B2AsSb (P-4m2)
functional: MACE-MPA-0 (machine-learned potential)
Hill-averaged shear modulus GH: 56.07 GPa
Young's modulus E in the Hill approximation: 146.9 GPa
C11: 204.1 GPa
C12: 69.39 GPa
C13: 105.4 GPa
C33: 195.7 GPa

In2NP (P-4m2)
functional: MACE-MPA-0 (machine-learned potential)
Hill-averaged shear modulus GH: 26.40 GPa
Young's modulus E in the Hill approximation: 71.06 GPa
C11: 123.6 GPa
C12: 48.63 GPa
C13: 64.63 GPa
C33: 91.91 GPa

Ce2CoAgIn (Pmc21, orthorhombic)
functional: MACE-MPA-0 (machine-learned potential)
Hill-averaged shear modulus GH: 21.62 GPa
Young's modulus E in the Hill approximation: 58.45 GPa

CoCu (Pm-3m, cubic)
functional: MEAM (force field)
Hill-averaged shear modulus GH: 42.04 GPa
Young's modulus E in the Hill approximation: 115.7 GPa
relative energy vs. the Cm polymorph: 163.5 meV per atom
ν (Hill average): 0.376

nickel aluminate (Fd-3m, cubic)
functional: PBEsol
Hill-averaged shear modulus GH: 55.45 GPa
Young's modulus E in the Hill approximation: 152.6 GPa
C11: 237.1 GPa
C12: 189.2 GPa
C44: 96.22 GPa
maximum local spin moment: 1.562 Bohr magnetons

hexagonal zinc telluride (P63mc, hexagonal)
functional: SevenNet-0 (machine-learned potential)
Hill-averaged shear modulus GH: 15.42 GPa
Young's modulus E in the Hill approximation: 41.29 GPa
C11: 64.10 GPa
C12: 35.10 GPa
C13: 28.11 GPa
C33: 72.20 GPa
experimental value: ZnTe (F-43m): shear modulus = 23.4 GPa, Young's modulus = 61.1 GPa

Ba3ZrHf2O9 (P-3m1, trigonal)
functional: SevenNet-0+D3(BJ) (machine-learned potential)
Hill-averaged shear modulus GH: 97.78 GPa
Young's modulus E in the Hill approximation: 245.0 GPa
C11: 291.8 GPa
C12: 98.04 GPa
C13: 105.8 GPa
C33: 283.8 GPa

Al2NP (R3m)
functional: PBEsol
Hill-averaged shear modulus GH: 44.96 GPa
Young's modulus E in the Hill approximation: 118.8 GPa
C11: 163.0 GPa
C12: 71.87 GPa
C13: 73.70 GPa
C33: 253.9 GPa

LaTiGa4 (P6/mmm, hexagonal)
functional: PET-OMat-S (machine-learned potential)
Hill-averaged shear modulus GH: 37.62 GPa
Young's modulus E in the Hill approximation: 96.91 GPa
C11: 115.1 GPa
C12: 58.58 GPa
C13: 61.48 GPa
C33: 94.92 GPa

ordered AlP0.6As0.4 (R3m, rhombohedral)
functional: PET-MAD-S 1.6 (machine-learned potential)
Hill-averaged shear modulus GH: 44.26 GPa
Young's modulus E in the Hill approximation: 110.9 GPa
C11: 142.3 GPa
C12: 45.44 GPa
C13: 36.15 GPa
C33: 153.4 GPa

CaCdBr4 (C2/m, monoclinic)
functional: PET-OMat-S+D3(BJ) (machine-learned potential)
Hill-averaged shear modulus GH: 8.23 GPa
Young's modulus E in the Hill approximation: 21.27 GPa

ZrPCl (P3m1, trigonal)
functional: PET-OMAD-S+D3(BJ) (machine-learned potential)
Hill-averaged shear modulus GH: 23.64 GPa
Young's modulus E in the Hill approximation: 58.41 GPa
C11: 107.2 GPa
C12: 27.45 GPa
C13: 10.97 GPa
C33: 48.19 GPa

InNaO (P4/mmm)
functional: SevenNet-l3i5 (machine-learned potential)
Hill-averaged shear modulus GH: 35.40 GPa
Young's modulus E in the Hill approximation: 80.61 GPa
Γ-point frequency of the computational cell's topmost phonon branch: 335.1 cm⁻¹

V3InO6 (R3, rhombohedral)
functional: MACE-MPA-0 (machine-learned potential)
remark: doubtful
Hill-averaged shear modulus GH: 11.90 GPa
Young's modulus E in the Hill approximation: 32.84 GPa
C11: 108.1 GPa
C12: 74.50 GPa
C13: 22.78 GPa
C33: 39.38 GPa

wurtzite ZnS (P63mc)
functional: PBEsol+D3
Hill-averaged shear modulus GH: 30.87 GPa
Young's modulus E in the Hill approximation: 83.48 GPa
C11: 133.4 GPa
C12: 76.32 GPa
C13: 65.00 GPa
experimental value: shear modulus = 33.3 GPa (single crystal), Young's modulus = 87.3 GPa (single crystal), C11 = 124 GPa (single crystal, ultrasonic), C12 = 66.3 GPa, C13 = 45 GPa (wurtzite (2H), single crystal, 298 K)

Pd2CuBi (P-6m2, hexagonal)
functional: PET-MAD-S 1.6 (machine-learned potential)
Hill-averaged shear modulus GH: 14.61 GPa
Young's modulus E in the Hill approximation: 41.95 GPa
C11: 114.1 GPa
C12: 107.5 GPa
C13: 91.87 GPa
C33: 176.0 GPa

ordered CdSn0.5Ge0.5O3 (R3, rhombohedral)
functional: MACE-MPA-0+D3(BJ) (machine-learned potential)
Hill-averaged shear modulus GH: 77.15 GPa
Young's modulus E in the Hill approximation: 200.0 GPa
C11: 317.0 GPa
C12: 143.8 GPa
C13: 100.9 GPa
C33: 200.3 GPa

TiPtSi (Pnma, orthorhombic)
functional: PBE
Hill-averaged shear modulus GH: 96.40 GPa
Young's modulus E in the Hill approximation: 247.1 GPa

TaMoCo2 (Cmmm, orthorhombic)
functional: PBE
Hill-averaged shear modulus GH: 76.46 GPa
Young's modulus E in the Hill approximation: 207.5 GPa
ν (Hill average): 0.357
longitudinal wave velocity of the polycrystalline aggregate: 5.326 km s⁻¹
shear sound speed (polycrystalline): 2.512 km s⁻¹
Debye temperature from elastic constants: 353.2 K

zirconium silicate (Cmmm, orthorhombic)
functional: MACE-MPA-0 (machine-learned potential)
Hill-averaged shear modulus GH: 116.7 GPa
Young's modulus E in the Hill approximation: 298.8 GPa
experimental value: ZrSiO4 (zircon, I41/amd): shear modulus = 98.5 GPa (293 K, resonant ultrasound spectroscopy), Young's modulus = 206 GPa

Sc6InN7 (R-3m, rhombohedral)
functional: PET-MAD-S 1.6 (machine-learned potential)
Hill-averaged shear modulus GH: 150.2 GPa
Young's modulus E in the Hill approximation: 359.8 GPa
C11: 414.4 GPa
C12: 95.38 GPa
C13: 87.89 GPa
C33: 415.2 GPa

Ba3Nb2SnO9 (P4/mmm, tetragonal)
functional: MACE-MPA-0 (machine-learned potential)
Hill-averaged shear modulus GH: 74.10 GPa
Young's modulus E in the Hill approximation: 186.8 GPa
ν (Hill average): 0.261
longitudinal wave velocity of the polycrystalline aggregate: 5.920 km s⁻¹
shear sound speed (polycrystalline): 3.368 km s⁻¹
Debye temperature from elastic constants: 456.2 K

La2BiFeO6 (R-3)
functional: MACE-MPA-0 (machine-learned potential)
Hill-averaged shear modulus GH: 33.83 GPa
Young's modulus E in the Hill approximation: 90.57 GPa
C11: 190.5 GPa
C12: 92.89 GPa
C13: 46.14 GPa
C33: 125.5 GPa

cubic dicalcium germanide
functional: r2SCAN
Hill-averaged shear modulus GH: 26.97 GPa
Young's modulus E in the Hill approximation: 65.47 GPa
C11: 87.48 GPa
C12: 13.45 GPa
C44: 21.78 GPa